Simulation summary

## KSnAs (P63mc), neutral O interstitial, 24-atom cell, from the pure elements
MACE-MPA-0 (machine-learned potential) results
defect formation enthalpy ΔHf: -2.69 eV

## orthorhombic barium disilicide (Pnma), aluminum-on-silicon substitution (Al_Si) (site 1 of 3), 1 in 16
DFT-PBE results
lattice constant a: 9.042 Å
b-axis lattice constant: 6.800 Å
unit cell dimension c: 11.57 Å
avg. dopant–NN distance (3 neighbors): 2.562 Å
relative change in volume per atom: 0.265 %

## Ge3Si3N8 (C2), gallium-on-silicon substitution (Ga_Si) (site 2 of 2), 1 in 6
PET-OMat-S (machine-learned potential) results
ΔE_sub: 2.44 eV

## NbP (I41md)
DFT-r2SCAN results
remark: doubtful: it includes the strain energy of another functional's geometry
formation enthalpy: -1.10 eV atom⁻¹

## Hf2S2SeTe (P3m1), neutral selenium monovacancy (V_Se), 24-atom cell, from the pure elements
PET-OMat-S (machine-learned potential) results
remark: doubtful: it includes the strain energy of another functional's geometry
defect formation enthalpy ΔHf: 3.37 eV

## MoFeAl (I4mm), (100) surface, 7.1 Å film
DFT-PBEsol results
remark: doubtful
electronic density of states near the Fermi level (within about 0.2 eV): 1.000 states/eV per atom

## PbSiGe2 (P-4m2)
AM05 results
electronic density of states near the Fermi level (within about 0.4 eV): 0.137 states/eV per atom

## Pb2SSe (P4/nmm), (100) surface, 4.3 Å film
DFT-HSE06 results
computed minimum direct band gap: 2.390 eV
lab value: bulk PbS0.5Se0.5 (alloy, Fm-3m): band gap = 0.33 eV (300 K)

## CaPbTe2 (P4/mmm), neutral lead-on-calcium antisite (Pb_Ca), 32-atom cell, from the pure elements
MACE-MPA-0 (machine-learned potential) results
defect formation enthalpy ΔHf: 2.53 eV

## zinc-blende scandium mononitride, sulfur-on-nitrogen substitution (S_N), 1 in 16
DFT-PBE results
lattice constant a: 4.946 Å
avg. dopant–NN distance (4 neighbors): 2.465 Å
relative change in volume per atom: 3.197 %

## Ta2WMo2C5 (P3m1), bismuth-on-tungsten substitution (Bi_W), 1 in 4
rSCAN results
electronic density of states near the Fermi level (within about 0.4 eV): 0.377 states/eV per atom

## chromium antimony trisulfide (CrSbS3) (P3m1)
rev-vdW-DF2 results
magnetic moment: 0.60 μ_B/atom

## Li2CuAgGa4S8 (Amm2)
SevenNet-0 (machine-learned potential) results
formation enthalpy: -0.77 eV atom⁻¹

## Li2TaNbO6 (11-20) surface (R-3), 5.2 Å film
DFT-PBE results
ionisation energy: 7.00 eV

## Pt2Mo-type VNi2 (Immm), (010) surface, 3.6 Å film
DFT-PBE results
magnetic moment: 0.62 μ_B/atom

## Si3GeSn2 (P3m1), bismuth-on-tin substitution (Bi_Sn) (site 1 of 2), 12.5% Bi
DFT-PBEsol results
remark: doubtful
electronic density of states near the Fermi level (within about 0.4 eV): 0.153 states/eV per atom

## In6Sb3PAs2 (P3m1)
DFT-PBE results
remark: doubtful: the cell and its end members may not have kept one structure
ΔE_mix vs. P3m1 In3P2As and P3m1 In3Sb2As: 18.70 meV per atom

## TiMoS4 (Cm), sheet, 2 layers
DFT (LDA) results
electronic density of states near the Fermi level (within about 0.2 eV): 0.558 states/eV per atom

## Cu2GaBS4 (100) surface (I-4), 5.1 Å film
DFT-PBEsol results
mean nearest-neighbor separation: 2.000 Å
film thickness measured between the outermost atomic centers: 5.597 Å
shortest interatomic distance: 1.736 Å

## Ti2Mo2CN3 (Imm2), (100) surface, 5.7 Å film
DFT-r2SCAN results
electronic density of states near the Fermi level (within about 0.2 eV): 0.350 states/eV per atom

## Cs2Tl2BrCl5 (I4mm)
MACE-MPA-0 (machine-learned potential) results
formation enthalpy: -1.42 eV atom⁻¹

## NiZrF6 (Fm-3m)
PW91 results
maximum local spin moment: 1.751 μB

## InGa5As3Sb3 (P3m1), selenium-on-antimony substitution (Se_Sb) (site 2 of 3), 1 in 9
DFT (LDA) results
remark: doubtful
ΔE_sub: -0.18 eV

## cubic LaFeO3 (Pm-3m)
PET-OMat-S (machine-learned potential) results
V/N: 12.4 Å3/atom
lab value: LaFeO3 (Pnma): volume = 12.11 Å³/atom (diffraction)